Calculated properties

[HISS+SOC] YTi2Ge4 (space group Immm), on the lattice of YSc2Ge4: calculated electronic band gap = 0.0 eV
[HSE06] monoclinic Na₅HF₄ (space group No. 12), biaxial ε∥ = +0.5%, (010) plane: calculated electronic band gap = 5.6 eV
[PBE0] magnesium scandium sulfide thiospinel: calculated electronic band gap = 3.3 eV; vs expt.: band gap = 3.0 eV (powder, 300 K, optical)
[HSE06] monoclinic RuTeCl (space group No. 12): calculated electronic band gap = 0.8 eV
[HSE06] In3GaP3As (space group Cm): calculated electronic band gap = 1.1 eV
[optB88-vdW] MnTiF6 (space group Fm-3m), -1.5% biaxial strain in the (111) plane, other dimensions held: calculated electronic band gap = 1.0 eV
[PBEsol] cubic Sr₃SiO (space group No. 221), same cell size and shape as Ca₃SiO: calculated electronic band gap = 0.0 eV; vs expt.: unstrained Sr3SiO (Pnma): band gap = 0.84 eV (powder, diffuse reflectance)
[HSEsol] monoclinic YScAl₄N₆ (space group No. 6), -1.2% uniaxial deformation along [001]: calculated electronic band gap = 2.3 eV